EAM (force field) run on hcp Co in P63/mmc (remark: without LO-TO splitting) finished: highest-frequency Γ mode without LO–TO splitting = 321 cm-1
DFT-PBEsol run on orthorhombic FeRhPdNi in Pmmm, no. 47 (remark: without LO-TO splitting) finished: highest-frequency Γ mode without LO–TO splitting = 247 cm-1
DFT (LDA) run on rhombohedral InAlAsSb in R3m, no. 160 (remark: without LO-TO splitting) finished: highest-frequency Γ mode without LO–TO splitting = 351 cm-1
PET-OMat-S+D3(BJ) (machine-learned potential) run on trigonal tellurium (remark: without LO-TO splitting) finished: highest-frequency Γ mode without LO–TO splitting = 134 cm-1 [measured: highest zone-centre phonon = 144 cm⁻¹ (crystalline tellurium (helical chains), Raman spectroscopy)]
DFT-PBEsol run on orthorhombic Pb2GaNbO6 in Amm2, no. 38 (remark: without LO-TO splitting) finished: highest-frequency Γ mode without LO–TO splitting = 702 cm-1
DFT-PBE run on cubic PtAu7 in Fm-3m, no. 225 (remark: without LO-TO splitting) finished: highest-frequency Γ mode without LO–TO splitting = 148 cm-1
SevenNet-0+D3(BJ) (machine-learned potential) run on La2YTaO7 in Cmmm (remark: without LO-TO splitting) finished: highest-frequency Γ mode without LO–TO splitting = 703 cm-1
MACE-MPA-0 (machine-learned potential) run on hexagonal Ge5Sn in P-62m, no. 189 (remark: without LO-TO splitting) finished: highest-frequency Γ mode without LO–TO splitting = 256 cm-1
DFT-PBEsol run on rhombohedral PbBi2TiO6 in R3, no. 146, ε_biax = +2% in the (0001) plane (remark: without LO-TO splitting) finished: highest-frequency Γ mode without LO–TO splitting = 585 cm-1
SevenNet-l3i5 (machine-learned potential) run on tetragonal Cu2YGaS4 in I-4, no. 82 (remark: without LO-TO splitting) finished: highest-frequency Γ mode without LO–TO splitting = 308 cm-1
PBE+D3(BJ) run on InGaS2 in R3m, +1% biaxial strain in the (0001) plane (remark: without LO-TO splitting) finished: highest-frequency Γ mode without LO–TO splitting = 317 cm-1
DFT-PBEsol run on rock-salt yttrium monoselenide, ε_biax = -2% in the (001) plane (remark: without LO-TO splitting) finished: highest-frequency Γ mode without LO–TO splitting = 240 cm-1
MACE-MPA-0 (machine-learned potential) run on EuSrTi2O6 in P4/mmm (remark: without LO-TO splitting) finished: highest-frequency Γ mode without LO–TO splitting = 657 cm-1
DFT-PBEsol run on tetragonal TaCo2Al in P4/mmm, no. 123 (remark: without LO-TO splitting) finished: highest-frequency Γ mode without LO–TO splitting = 332 cm-1
MACE-MPA-0 (machine-learned potential) run on cubic MnPtAgAl in F-43m, no. 216 (remark: without LO-TO splitting) finished: highest-frequency Γ mode without LO–TO splitting = 239 cm-1
PET-OMat-S (machine-learned potential) run on trigonal Hg2Cd2S3Se in P3m1, no. 156 (remark: without LO-TO splitting) finished: highest-frequency Γ mode without LO–TO splitting = 270 cm-1